Computed values

SCAN run on fluorite-type TiH2 finished: lattice parameter a = 4.391 angstrom [observed: a = 4.461 Å (fcc, made under electron beam, 1 Mrad/s, X-ray diffraction)]
AM05 run on olivine-type LiNiPO4 finished: lattice parameter a = 9.977 angstrom, length of lattice vector b = 5.844 angstrom, c lattice constant = 4.678 angstrom [observed: a = 10.02 Å (olivine, orthorhombic Pnma, Pnma setting, on the paper's own axes)]
HSE06 hybrid DFT run on CeVO4 in I41/amd finished: lattice parameter a = 7.399 angstrom, c lattice constant = 6.475 angstrom [observed: a = 7.383, c = 6.485 Å (zircon)]
DFT (PBE) run on xenotime TbPO4 finished: lattice parameter a = 7.005 angstrom, c lattice constant = 6.081 angstrom [observed: a = 6.932, c = 6.061 Å (xenotime, single crystal, single-crystal X-ray diffraction)]